Simulation summary

KNd2S3 in P63/mmc by r²SCAN -> reflectance contrast between polarisations at 633 nm 33 points, avg. imaginary dielectric constant from band-to-band transitions (800–2500 nm) 1.2, mean absorption cross section per unit volume of a small sphere in water at wavelengths from 700 to 1350 nm 17.2 μm² per μm³, mean absorption cross section per unit volume of a small sphere in water at wavelengths from 400 to 700 nm 11.1 μm² per μm³
iron vanadium oxide FeVO4 in Cmcm, orthorhombic by r²SCAN -> heat of formation -2.15 eV atom⁻¹ [measured: FeVO4 (P-1): formation enthalpy = -277.72 kcal/mol (298 K)]
intermetallic Zr6Cu7Zn16 in Fm-3m, cubic by r²SCAN, from the optical spectrum -> Drude plasma energy ħω_p 2.46 eV
Li3CuV4O12 in C2 by r²SCAN+rVV10 -> heat of formation -2.40 eV atom⁻¹
Tb2Fe3Al in P21 by r²SCAN -> bulk modulus K 78 GPa
Ba5OS4 in I4, tetragonal by AMSET without the carriers' screening of phonons (r²SCAN's bands fitted to HSE06's, with spin-orbit coupling) -> relative contribution of polar optical phonons to electron scattering in the pure crystal at 900 K 98 %, AMSET peak σS² along the most favourable axis divided by σS² along the least favourable axis at equal n-type doping and 900 K 2.3, peak n-type thermoelectric power factor S²σ at 900 K along the most favorable axis, from AMSET 8.1 μW/(cm K²), electrical conductivity at an electron concentration of 10¹⁹ cm⁻³ and 900 K (AMSET) 5 S/cm, electron drift mobility μ computed using AMSET at a carrier density of 10¹⁹ cm⁻³ and 900 K 3 cm²/Vs
palladium selenide PdSe2 in C2/c, monoclinic by HSE06 -> heat of formation -0.38 eV atom⁻¹
lithium niobium oxide LiNb2O5 in P-1, triclinic by r²SCANh -> heat of formation -2.75 eV atom⁻¹
yttrium aluminum nitride YAlN2 in Pmc21, orthorhombic by HSE06 -> computed bandgap 2.69 eV
gallium sulfide GaS in R3m, rhombohedral by Boltzmann equation in r²SCAN+D4 -> wave-like tunneling fraction of the lattice thermal conductivity at 300 K from the Boltzmann transport equation with r2SCAN 0.12 %, average κ_lat (r2SCAN+vdW, 300 K) 27.9 W/m·K, mean relative spectral width of the phonon modes at 300 K from Boltzmann transport theory at the r²SCAN level 0.47 %, lowest principal lattice thermal conductivity at 300 K from the phonon Boltzmann equation with r2SCAN force constants 2.43 W/m·K, κ_L anisotropy (max/min) at 300 K from the r²SCAN phonon BTE 16.71 [measured: GaS (P63/mmc): thermal conductivity = 10 W/(m K) (single crystal, in the basal plane, 295 K, steady-state heat flow)]
α-La2S3, (101) slab by r²SCAN -> E_surf 0.66 J m⁻²
VSb2O5 in Pnma, orthorhombic by r²SCAN+U -> bulk modulus K 27 GPa